Simulation summary

Crystal, Space group, Case, Functional, Calculated band gap [eV], expt.
CuWHf₂, "P4/mmm, No. 123", -, rMS-RPBEl, 0.00, -
CdAlSbTe, R3m, on the lattice of ZnAlSbTe, PBEsol+D3, 1.44, -
Rb2Na2HfTe4, C222, -, r2SCAN, 2.32, -
SrO2, Immm, -, HSE06, 4.24, -
ZnGa₂GeN₄, "I4̄, No. 82", -, TASK, 2.57, "ZnGa2GeN4 (alloy, P63mc): band gap 3.02 eV"
AuAsO₂, "P2₁/m, No. 11", "(001) biaxial strain, ε = -1.6%", HSE06, 2.38, -
CuCo₂Ni₃, "P3̄m1, No. 164", -, PBEsol+SOC, 0.00, -
Cs2GeCl5Br, I4mm, +0.8% uniaxial strain along [110], HISS, 3.86, -
orthorhombic AgCNS, "Pnnm, No. 58", "(001) biaxial strain, ε = -1%", M05-2X, 6.06, "AgCNS (C2/c): band gap 3.4 eV (powder, nanostructure, diffuse reflectance)"
TaC₂, "P6/mmm, No. 191", fixed TaB₂ cell, LDA, 0.00, -
MgYZn2, Fm-3m, -, HISS, 0.00, -
WCrSr₂O₆ double perovskite, "I4/m, No. 87", -, r2SCAN, 0.00, -
CdZr2Al, P4/mmm, -, r2SCAN, 0.00, -
HgSn₄SeTe₄, "R3m, No. 160", -, r²SCAN+rVV10, 0.00, -
AuCaSrSb, "F4̄3m, No. 216", uniaxial strain ∥ [100]: +1.5%, HSE06, 0.61, -
ordered Mg₀.₂₅Zn₀.₇₅O, "P4̄3m, No. 215", -, WC, 1.31, "Mg0.25Zn0.75O (alloy, P63mc): band gap 3.83 eV (film, optical absorption)"
LiAuH2, R-3m, -, B1WC, 1.07, -
AlLu₃, "Pm3̄m, No. 221", fixed La₃Al cell, HSE06, 0.00, -
ordered Ba₀.₅Ca₀.₅, "Pm3̄m, No. 221", -, LDA, 0.00, -
WNi3, P63/mmc, -, LDA, 0.00, -
BiAgSr, "P6₃mc, No. 186", fixed CaAgBi cell, r2SCAN, 0.24, -
chalcopyrite GaCuTe₂, -, uniaxial strain ∥ [001]: +1.5%, PBEsol, 0.31, unstrained GaCuTe2 (I-42d): band gap 1.24 eV (at about 300 K)
RhW, "P4/mmm, No. 123", -, HSE06, 0.00, "RhW (phase not stated): band gap 0 eV (a metal, no gap)"
AlBP₂, "P3m1, No. 156", uniaxial strain ∥ [112̄0]: -1%, AM05, 0.33, -